First-principles data

When γ-Mg2GeO4 is calculated with MS2, the calculated largest energy gap near the Fermi level is 3.683 eV and the calculated HOMO-LUMO gap is 3.683 eV. In experiments on Mg2GeO4 (spinel, Fd-3m), the optical gap is 5.1 eV (film, spectroscopic ellipsometry).
We ran PBE on Li3TlTe3 (Pm-3m) and found that its volume is 31 Å^3/atom.
We ran optB88-vdW on a neutral platinum monovacancy (V_Pt) in ZrPtSe3Te (P3m1) (24-atom cell, from the pure elements) (remark: doubtful: it includes the strain energy of another functional's geometry) and found that its formation energy is 2.6 eV.
We ran revTPSS on HfTiTaNbB8 (Pmmm) (remark: doubtful: it includes the strain energy of another functional's geometry) and found that its ΔHf is -1.0 eV/atom.
When SrHBr (P4/nmm) is calculated with r²SCAN, the volume is 22 Å^3/atom. When SrHBr (P4/nmm) is measured, the volume is 21.99 Å³/atom (diffraction).
We ran PBE on the chalcopyrite CuGaS2 (110) surface (7.6 Å film) and found that its surface energy γ is 0.4 J/m^2.
We ran HSE06 on the SnPbSTe (010) surface (Cm) (4.4 Å film) and found that its calculated band-gap energy is 1.8 eV.
We ran PBE on the ferroelectric LiNbO3 (11-20) surface (R3c) (7.7 Å film) (remark: doubtful: it includes the strain energy of another functional's geometry) and found that its surface energy γ is 1.0 J/m^2.